Hg$_3$Zn$_3$S$_4$Te$_2$ (P3m1) | GGA-PBEsol | volume: 24.9 Å³/atom
Fe5Pd6Ge (Immm) | PET-OMat-S (machine-learned potential) | volume: 14.1 Å³/atom
NbOBrI$_2$ (C2/m), ε$_{biax}$ = +1% in the (010) plane | MACE-MPA-0+D3(BJ) (machine-learned potential) | volume: 30.1 Å³/atom
O3-NaCoO$_2$ | CHGNet 0.3.0 (machine-learned potential) | volume: 9.8 Å³/atom
ZrCo$_5$ (Cmmm) | GGA-PBEsol | volume: 11.9 Å³/atom
Mo3Co3Pt (R3m), at 8 GPa | MACE-MPA-0 (machine-learned potential) | volume: 13.3 Å³/atom
ZnCd$_7$SeTe$_7$ (Pmm2) | Stillinger-Weber (force field) | volume: 32.4 Å³/atom
Rb$_2$Na$_2$Pb$_4$SbAs$_3$ (Cm) | r²SCAN | volume: 33.2 Å³/atom
RbNaO$_6$ (C2/m) | MACE-MPA-0 (machine-learned potential) (remark: doubtful: it relaxed to a cell whose proportions differ from the given one's by over 8%) | volume: 16.8 Å³/atom
LuB$_2$C$_2$ (P4/mbm) | r²SCAN | volume: 9.7 Å³/atom [lab value: volume = 9.76 Å³/atom (diffraction)]
VRu$_3$ (Pm$\bar{3}$m) | GGA-PBEsol | volume: 13.3 Å³/atom
Sb$_3$Al$_2$P$_3$As$_2$ (R3m) | GGA-PBEsol | volume: 26.4 Å³/atom